{"formula": "Lu1 O9 Sb3", "sg": "#9", "xc": "DFT-HSE06", "calculated minimum direct energy gap [eV]": 3.05}
{"formula": "X2-yttrium orthosilicate", "sg": "#15", "xc": "DFT-r2SCAN", "modulus of elasticity in shear [GPa]": 63, "modulus of elasticity [GPa]": 155, "observed": "shear modulus = 47 GPa (X2, ceramic), Young's modulus = 123 GPa (X2, ceramic)"}
{"formula": "bismuth indate", "sg": "#62", "xc": "DFT-HSE06", "calculated electronic band gap [eV]": 3.74}
{"formula": "Ba1 K2 O7 Sb2", "sg": "#139", "xc": "DFT-HSE06", "calculated electronic band gap [eV]": 1.73}
{"formula": "Ge2 Pr3 Si2", "sg": "#71", "xc": "DFT-r2SCAN", "modulus of elasticity in shear [GPa]": 52, "modulus of elasticity [GPa]": 128}
{"formula": "Cu₁₃Ga₂ intermetallic", "sg": "#12", "xc": "DFT-r2SCAN", "modulus of elasticity in shear [GPa]": 48, "modulus of elasticity [GPa]": 131}
{"formula": "Sr3AlSb3", "sg": "Cmce", "xc": "DFT-HSE06", "calculated electronic band gap [eV]": 1.05, "observed": "band gap = 0.7 eV"}
{"formula": "VPt₈ intermetallic", "sg": "#139", "case": "compare: elements", "xc": "DFT-PBEsol", "V0 (PBEsol) [A^3/atom]": 14.72, "PBEsol formation energy [eV/atom]": -0.285, "largest atomic magnetic moment calculated with the PBEsol functional [μB]": 0.00}
{"formula": "B2 FeCo", "sg": "Pm-3m", "xc": "PBEsol+DMFT at 600 K with a fixed double counting, paramagnetic", "DMFT gap in the paramagnetic phase [eV]": 0.0, "largest DMFT instantaneous local moment m_inst along the spin quantisation axis [μB]": 2.67, "local magnetic moment at long times in dynamical mean-field theory [μB]": 2.40, "observed": "FeCo (phase not stated): band gap = 0 eV (metallic, no gap)"}
{"formula": "Y₂ZrN₃ (yttrium zirconium nitride)", "sg": "#164", "case": "(10-13)-oriented surface", "xc": "DFT-r2SCAN", "specific surface energy [J/m^2]": 1.62}
{"formula": "Li2 S3 Si1", "sg": "#36", "xc": "DFT-r2SCAN", "atomic volume [A^3/atom]": 19.6}
{"formula": "Fe1 O6 Sb1 Zr1", "sg": "#102", "xc": "DFT (r2SCAN)", "r2SCAN mean-field band gap underlying one-shot GW [eV]": 1.79}
{"formula": "MoP", "sg": "P-6m2", "case": "(11-22) surface", "xc": "DFT-r2SCAN", "work function [eV]": 4.54}
{"formula": "In2 S1 Te2", "sg": "#160", "xc": "r2SCAN+rVV10", "atomic volume [A^3/atom]": 31.1}
{"formula": "rock-salt barium selenide", "xc": "DFT-HSE06", "calculated electronic band gap [eV]": 2.81, "observed": "band gap = 3.58 eV"}
{"formula": "Ca₅Rh₁₉P₁₂ (calcium rhodium phosphide)", "sg": "#189", "xc": "DFT-r2SCAN", "modulus of elasticity in shear [GPa]": 71, "modulus of elasticity [GPa]": 190}
{"formula": "Fe3Ni4Ga", "sg": "I4/mmm", "xc": "r2SCAN+DMFT at 600 K with a fixed double counting, paramagnetic", "DMFT gap in the paramagnetic phase [eV]": 0.0, "DMFT local moment μ_loc (instantaneous) [μB]": 2.597, "local magnetic moment at long times in dynamical mean-field theory [μB]": 2.25}
{"formula": "Ga2Te5", "sg": "I4/m", "xc": "a learned potential, Reuss's bound at 300 K, on a structure that the potential relaxed and DFT didn't", "Reuss bulk modulus at room temperature from a machine-learning interatomic potential [GPa]": 23.9}
{"formula": "ThAl₂ intermetallic", "sg": "#227", "xc": "DFT-r2SCAN", "calculated density [g/cm3]": 7.32, "cohesive energy Ec [eV/atom]": 4.82, "DOS at the Fermi level [per eV per atom]": 0.88, "observed": "ThAl2 (AlB2 type, P6/mmm): density = 6.85 g/cm³ (powder, X-ray density)"}
{"formula": "Ba₂Ta₅O₉ (barium tantalum oxide)", "sg": "#123", "xc": "DFT-PBEsol", "logarithmic average phonon frequency ω_log [meV]": 30.2, "λ⟨ω²⟩ [meV²]": 313}
{"formula": "Ti₆PtSb (titanium platinum antimonide)", "sg": "#200", "case": "(210)-oriented surface", "xc": "DFT-r2SCAN", "specific surface energy [J/m^2]": 2.01}
{"formula": "Ni2In-type MnNiGe", "xc": "DFT-r2SCAN", "formation energy per atom [eV/atom]": -0.29}
{"formula": "Cu2 Se2 Si1 Te2 Zn1", "sg": "#1", "xc": "r2SCAN+rVV10", "formation energy per atom [eV/atom]": -0.33}
{"formula": "FeCo4Ga", "sg": "P3m1", "case": "(01-11) surface", "xc": "DFT-r2SCAN", "specific surface energy [J/m^2]": 2.34}
{"formula": "ZrCoSi", "sg": "Pnma", "case": "(101) surface", "xc": "DFT-r2SCAN", "specific surface energy [J/m^2]": 1.95}
{"formula": "HfAl₄C₄ (hafnium aluminum carbide)", "sg": "#164", "xc": "DFT-r2SCAN", "incompressibility [GPa]": 188}
{"formula": "NaSrP (sodium strontium phosphide)", "sg": "#216", "xc": "DFT-r2SCAN", "modulus of elasticity in shear [GPa]": 20, "modulus of elasticity [GPa]": 51}
{"formula": "NiCu₇ intermetallic", "sg": "#225", "xc": "PBEsol+DMFT at 600 K with a fixed double counting, paramagnetic", "DMFT gap in the paramagnetic phase [eV]": 0.0, "mass enhancement m*/m from DFT+DMFT": 1.15, "γ_DMFT per f.u. [mJ/(mol K²)]": 7.1, "largest DMFT instantaneous local moment m_inst along the spin quantisation axis [μB]": 0.95, "maximum persistent local moment μ_loc (one Cartesian component, paramagnetic DMFT) [μB]": 0.08}
{"formula": "Ge1 Hf3 O8", "sg": "#121", "xc": "a learned potential, quasi-harmonic to first order, on a structure that the potential relaxed and DFT didn't", "thermal expansion coefficient along the c axis at room temperature from a machine-learned potential [10⁻⁶/K]": 8.3}
{"formula": "magnesium aluminate spinel", "sg": "#227", "xc": "DFT-r2SCAN", "calculated density [g/cm3]": 3.58, "E_hull (compound itself excluded from the hull) [meV atom⁻¹]": -41, "cohesive energy Ec [eV/atom]": 6.15, "observed": "density = 3.58 g/cm³ (spinel), cohesive energy = 6.101 eV per atom"}
{"formula": "Ag2 Cd1 S1 Sn1 Te3", "sg": "#1", "case": "(01-1)-oriented surface", "xc": "DFT-r2SCAN", "specific surface energy [J/m^2]": 0.28}
{"formula": "LaRuSn2", "sg": "Cmcm", "xc": "DFT-r2SCAN", "modulus of elasticity in shear [GPa]": 37.3, "modulus of elasticity [GPa]": 98}